First-principles data

formula & symmetry & system & method & remark & result & observed \\
\hline
RuNbN$_{2}$ & #166 & with the lattice vectors of CrNbN$_{2}$ & DFT (LDA) & - & mean nearest-neighbour distance 2.077 Å; average Ru-site bond length (6 nearest neighbors) 2.057 Å & - \\
hexagonal-diamond Ge & P63/mmc & +1.2% biaxial strain in the (0001) plane & DFT (PBEsol) & - & strain energy E$_{s}$ 3.186 meV/atom; average in-plane stress (tensile positive) 1.821 GPa & - \\
Pb2ZrTiO6 & Imm2 & - & DFT (PBE) & doubtful: it includes the strain energy of another functional's geometry & heat of formation -2.38 eV/atom & - \\
TaMo$_{5}$N$_{6}$ & #12 & - & DFT (LDA) & - & heat of formation -0.95 eV/atom & - \\
GaAlO$_{3}$ & #221 & with the lattice vectors of ScAlO$_{3}$ & DFT (LDA) & - & mean nearest-neighbour distance 1.938 Å; average Ga-site bond length (12 nearest neighbors) 2.531 Å & - \\
silica (SiO$_{2}$) & #182 & -1.2% (0001) biaxial strain & SevenNet-0+D3(BJ) (machine-learned potential) & without LO-TO splitting & highest phonon wavenumber at q = 0 (without LO–TO splitting) 1232 cm^-1 & unstrained SiO2 (P42/mnm): highest zone-centre phonon = 966.2 cm⁻¹ (Raman) \\
Cu2PbSnS5 & P3m1 & - & rev-vdW-DF2 & - & average DOS within approximately ±0.2 eV of the Fermi level 0.703 states/eV per atom & - \\
LiHTaNbO$_{6}$ & #146 & - & SevenNet-0 (machine-learned potential) & - & frequency of the lowest Γ-point optical mode (negative values denote imaginary frequencies) -1611 cm^-1 & - \\
B$_{6}$N$_{5}$P & #155 & - & rev-vdW-DF2 & - & m$_{h}$* (harmonic average over directions) 0.482 m₀ & - \\
Ca$_{3}$Zr$_{3}$Sn$_{2}$C$_{2}$ & #115 & with the lattice vectors of Sr$_{3}$Zr$_{3}$Sn$_{2}$C$_{2}$ & RPBE & - & calculated energy band gap 0.00 eV & - \\
ordered In$_{0.75}$Ga$_{0.25}$ & #65 & -1.5% (100) biaxial strain & DFT (PBE) & doubtful & ⟨v$_{F}$⟩ 11.54 10⁵ m/s & - \\
Zr2NSe & R-3m & - & DFT (LDA) & - & cell volume per atom 15.5 Å^3/atom & - \\
ordered PtS$_{0.5}$Se$_{1.5}$ & #156 & -1.2% [11$\bar{2}$0] uniaxial strain & DFT (r2SCAN) & doubtful & average DOS within approximately ±0.2 eV of the Fermi level 0.149 states/eV per atom & - \\
ordered MoS$_{1.25}$Se$_{0.75}$ & #156 & -1% (0001) biaxial strain & rev-vdW-DF2 & - & out-of-plane strain normal to (0001) 0.438 % & - \\
MgCd$_{5}$S$_{3}$Se$_{3}$ & #156 & - & PET-MAD-S 1.6 (machine-learned potential) & - & Voigt–Reuss–Hill shear modulus 15.89 GPa; VRH Young's modulus 43.39 GPa; elastic constant C$_{11}$ 76.64 GPa; elastic constant C$_{12}$ 45.83 GPa; elastic constant C$_{13}$ 38.58 GPa; elastic constant C$_{33}$ 84.82 GPa & - \\
Y$_{3}$Sc$_{2}$InN$_{6}$ & #8 & - & PET-OMat-S (machine-learned potential) & - & heat of formation -1.46 eV/atom & - \\
SnCd3Se3Te & P4mm & - & rVV10 & - & average DOS within approximately ±0.2 eV of the Fermi level 0.200 states/eV per atom & - \\
BVGe$_{2}$ & #160 & - & DFT (PBEsol) & not the ground state & average DOS within approximately ±0.2 eV of the Fermi level 0.820 states/eV per atom; ⟨v$_{F}$⟩ 2.773 10⁵ m/s; spin polarization ratio near the Fermi energy 22.34 %; largest local spin magnetic moment μ$_{spin}$ 2.432 μB & - \\
ordered YIn$_{0.5}$Ga$_{0.5}$O$_{3}$ & #146 & at p = 4 GPa & DFT (r2SCAN) & - & change in cell volume -2.311 % & - \\
HfGeSi$_{2}$N$_{4}$O$_{2}$ & #1 & with the lattice vectors of TiGeSi$_{2}$N$_{4}$O$_{2}$ & DFT (PBE) & doubtful & m$_{h}$* (harmonic average over directions) 4.376 m₀ & - \\
PbSnO$_{2}$ & - & free-standing 2D crystal, +0.5% in-plane uniaxial strain perpendicular to the shortest lattice vector & MS2 & - & conduction-band effective mass 0.49 m₀ & - \\
RuCo$_{3}$Si$_{8}$ & #12 & - & GFN1-xTB (tight binding) & - & bulk modulus 161 GPa & - \\
MgCdZn2O4 & Pm & +1% biaxial strain in the (100) plane & DFT (PBE) & - & conduction-band effective mass 0.16 m₀ & - \\
ordered In$_{0.25}$Al$_{0.75}$Sb & #160 & with the lattice vectors of InGa$_{3}$Sb$_{4}$ & HSEsol & - & calculated energy band gap 1.37 eV & - \\